DFT results

Be2SiO4 [R-3, no. 148] / DFT-PBEsol / calculated band gap: 5.83 eV; vs experimental value: band gap = 8.5 eV (single crystal, 300 K, estimate from VUV reflection and luminescence excitation spectra)
BaSO4 [Pnma] / HSEsol / static k value: 12.3; vs experimental value: static permittivity = 7.65 (barite, single crystal, principal axis 1)